{"formula": "AgCu4Bi", "sg": "F-43m", "case": "Ni substituting for Cu, 1 in 16", "xc": "r2SCAN+rVV10", "energy of substitution [eV]": 0.22}
{"formula": "fcc Co", "experiment": "Co (cubic close-packed (fcc), nanocrystalline, Fm-3m): ordered moment = 1.8 μB (film, 21.6 nm, for Co, 300 K, SQUID magnetometry)", "xc": "HISS", "density of electronic states g(E) within roughly 0.4 eV on either side of the Fermi level [states/eV per atom]": 0.428, "electron spin polarization in an energy window around EF [%]": -59.22, "maximum site-projected spin moment [Bohr magnetons]": 1.879}
{"formula": "SnSe", "case": "thin (110)-oriented layer, thickness ~8 Å, Te replacing the outermost Se atoms", "xc": "HSE03", "remark": "doubtful", "work function φ [eV]": 3.88}
{"formula": "SrSbO2Cl", "sg": "P21/m, monoclinic", "xc": "SevenNet-0 (machine-learned potential)", "remark": "without LO-TO splitting", "ω_max(Γ) [cm-1]": 594}
{"formula": "Hf3VC4", "sg": "Pm-3m, cubic", "case": "substitutional W on the Hf site (W_Hf), 1/12 substitution", "xc": "HSE03", "density of electronic states g(E) within roughly 0.4 eV on either side of the Fermi level [states/eV per atom]": 0.260}
{"formula": "SnPt3S4Se4", "sg": "Cm", "case": "neutral Se vacancy (site 4 of 4), 36-atom cell, from the pure elements", "xc": "r2SCAN+D3(BJ)", "remark": "doubtful: it includes the strain energy of another functional's geometry", "E_form [eV]": 2.62}
{"formula": "Co2PdNi3", "sg": "C2/m, monoclinic", "xc": "PET-OMat-S (machine-learned potential)", "remark": "without LO-TO splitting", "ω_max(Γ) [cm-1]": 277}
{"formula": "Zr2Nb3MoN6", "sg": "Amm2, orthorhombic", "xc": "DFT-r2SCAN", "theoretical band gap Eg [eV]": 0.00}
{"formula": "Pu2BiSb", "sg": "P4/mmm, tetragonal", "xc": "DFT-r2SCAN", "V/N [Å³ per atom]": 32.6}
{"formula": "KHg2AlS4", "sg": "I222, orthorhombic", "case": "neutral K vacancy defect (Vac_K), calculated in a cell of 32 atoms", "xc": "DFT-r2SCAN", "mean outward NN displacement Δr around the defect [Å]": 0.094, "max. displacement of host atoms [Å]": 0.211}
{"formula": "Pt4NiAg", "sg": "P4/mmm", "xc": "DFT-PBEsol", "density of electronic states g(E) within roughly 0.2 eV on either side of the Fermi level [states/eV per atom]": 1.179, "electron spin polarization in an energy window around EF [%]": -10.05, "VRH shear modulus G [GPa]": 77.51, "modulus of elasticity (Hill average) [GPa]": 209.7, "C11 [GPa]": 397.2, "C12 [GPa]": 143.9}
{"formula": "RbK2Br3", "sg": "P1, triclinic", "xc": "DFT-HSE06", "E_form [eV per atom]": -1.90}
{"formula": "Zr2V3Ir", "sg": "R-3m, rhombohedral", "case": "substitutional Mn on the vanadium site (Mn_V), 1/12 substitution", "xc": "PET-OMat-S (machine-learned potential)", "energy of substitution [eV]": -0.22}
{"formula": "ordered Ba2CdAs1.5P0.5", "sg": "Cm, monoclinic", "xc": "DFT-r2SCAN", "remark": "doubtful", "hole effective mass mh* harmonically averaged over directions [m_0]": 0.471}
{"formula": "CaCu2In", "sg": "Pmma, orthorhombic", "xc": "DFT-PBEsol", "Debye temperature from elastic constants [K]": 283.7}
{"formula": "WCo2Pt", "sg": "I-4m2, tetragonal", "xc": "DFT-r2SCAN", "density of electronic states g(E) within roughly 0.4 eV on either side of the Fermi level [states/eV per atom]": 0.625, "electron spin polarization in an energy window around EF [%]": -1.62, "maximum site-projected spin moment [Bohr magnetons]": 1.665}
{"formula": "monazite-type CaSeO4", "case": "substitutional N on the O site (N_O) (site 4 of 4), 1/16 substitution", "xc": "TPSSh", "theoretical maximum bandgap in the neighbourhood of the Fermi energy [eV]": 2.366, "theoretical ε(lowest unoccupied) − ε(highest occupied) [eV]": 2.366, "total magnetic moment per cell [Bohr magnetons]": 1, "maximum site-projected spin moment [Bohr magnetons]": 0.577}
{"formula": "ilmenite-type ZnSiO3", "sg": "R-3", "case": "In substituting for Si, 1 in 8", "xc": "mBJ", "total magnetic moment per cell [Bohr magnetons]": 1, "maximum site-projected spin moment [Bohr magnetons]": 0.128}
{"formula": "SnAl2O4", "sg": "Ama2, orthorhombic", "case": "neutral Sn on the Al site (Sn_Al), 42-atom simulation cell, with respect to the elemental phases", "xc": "DFT-PBEsol", "E_form [eV]": 5.36}
{"formula": "Ba2RhBiN", "sg": "P4/mmm, tetragonal", "case": "substitutional O on the N site (O_N), 1/6 substitution", "xc": "HSEsol", "density of electronic states g(E) within roughly 0.4 eV on either side of the Fermi level [states/eV per atom]": 0.266}
{"formula": "Cu2SnTe3", "sg": "Cm, monoclinic", "case": "substitutional Ag on the Cu site (Ag_Cu), 1/10 substitution", "xc": "DFT (LDA)", "remark": "doubtful: it includes the strain energy of another functional's geometry", "energy of substitution [eV]": 0.14}
{"formula": "SrSnO3", "sg": "Imma, orthorhombic", "case": "substitutional Ir on the Sr site (Ir_Sr), 1/8 substitution", "xc": "SevenNet-0 (machine-learned potential)", "energy of substitution [eV]": 8.50}
{"formula": "La2BiSbO8", "sg": "I-4, tetragonal", "xc": "DFT-r2SCAN", "remark": "doubtful", "hole effective mass mh* harmonically averaged over directions [m_0]": 3.750}
{"formula": "Co4AgAl5", "sg": "P4/mmm, tetragonal", "case": "(110) slab, t_film = 8.0 Å", "xc": "DFT-PBEsol", "work function φ [eV]": 4.85}
{"formula": "Nb6IrAu", "sg": "Pm-3, cubic", "xc": "DFT-PBEsol", "E_form [eV per atom]": -0.29}
{"formula": "AmOBr", "sg": "P4/nmm, tetragonal", "xc": "DFT-HSE06", "maximum site-projected spin moment [Bohr magnetons]": 5.368}
{"formula": "Fe4NiGa2", "sg": "R-3m, rhombohedral", "case": "neutral interstitial C atom (C_i), 28-atom simulation cell, with respect to the elemental phases", "xc": "DFT-PBEsol", "E_form [eV]": 1.52}
{"formula": "Cs2TlH3F6", "sg": "C2/m, monoclinic", "xc": "DFT-r2SCAN", "remark": "doubtful", "hole effective mass mh* harmonically averaged over directions [m_0]": 4.185}
{"formula": "H3SBr", "sg": "R3m, rhombohedral", "xc": "r2SCAN+D3(BJ)", "remark": "doubtful: it relaxed to a cell whose proportions differ from the given one's by over 8%", "VRH shear modulus G [GPa]": 8.96, "modulus of elasticity (Hill average) [GPa]": 23.03, "C11 [GPa]": 42.59, "C12 [GPa]": 15.57, "C13 [GPa]": 13.22, "C33 [GPa]": 15.44}
{"formula": "La2NiSn4", "sg": "Amm2, orthorhombic", "case": "(010) slab, t_film = 4.5 Å", "xc": "DFT-PBEsol", "density of electronic states g(E) within roughly 0.2 eV on either side of the Fermi level [states/eV per atom]": 0.720}
{"formula": "LuF3", "sg": "Pm-3m, cubic", "case": "neutral F vacancy defect (Vac_F), 32-atom host supercell, Lu-rich regime", "xc": "r2SCAN+D3(BJ)-ATM", "remark": "doubtful: it includes the strain energy of another functional's geometry", "E_form [eV]": 1.24}
{"formula": "Sc2Au4ZnGa", "sg": "R-3m, rhombohedral", "case": "(11-20) slab, t_film = 4.6 Å", "xc": "DFT-r2SCAN", "density of electronic states g(E) within roughly 0.2 eV on either side of the Fermi level [states/eV per atom]": 0.576}